Calculated properties

* monoclinic Ba2SmBiO6 (No. 12): DFT-PBE volume per atom 17 Å³/atom
* rhombohedral V2SF2 (No. 160): DFT-r2SCAN volume per atom 14 Å³/atom
* cubic Ag2Pb2S3 (No. 199): r2SCAN+rVV10 volume per atom 22 Å³/atom
* orthorhombic Ca2MoCl6 (No. 51): r2SCAN+U+rVV10 volume per atom 26 Å³/atom
* tetragonal CuCoMn2Se4 (No. 82): DFT-r2SCAN volume per atom 22 Å³/atom
* rhombohedral MgMn3Fe8O16 (No. 160): r2SCAN+U volume per atom 11 Å³/atom
* NaNbOCl4 (P1): rev-vdW-DF2 volume per atom 24 Å³/atom
* KCrO2 (R-3m): r2SCAN+U+rVV10 volume per atom 12 Å³/atom [experiment: volume 11.97 Å³/atom (diffraction)]
* Mn2AlB2 MAB phase: DFT-PBE volume per atom 9 Å³/atom [experiment: volume 9.35 Å³/atom (diffraction)]
* orthorhombic Bi3O4Br2 (No. 65): r2SCAN+rVV10 volume per atom 18 Å³/atom
* cubic CaSnF6 (No. 225): DFT-r2SCAN volume per atom 19 Å³/atom
* hexagonal ErPdGe (No. 189): DFT-PBE volume per atom 19 Å³/atom
* quadruple perovskite CaCu3Mn4O12 (Im-3): DFT-PBE volume per atom 9 Å³/atom [experiment: volume 9.49 Å³/atom (diffraction)]
* Ca2Mg4Ta3N9 (P1): DFT-r2SCAN volume per atom 12 Å³/atom
* triclinic PdSe2Br6 (No. 2): r2SCAN+rVV10 volume per atom 30 Å³/atom
* KY2CuSe4 (Cmcm): DFT-HSE06 volume per atom 26 Å³/atom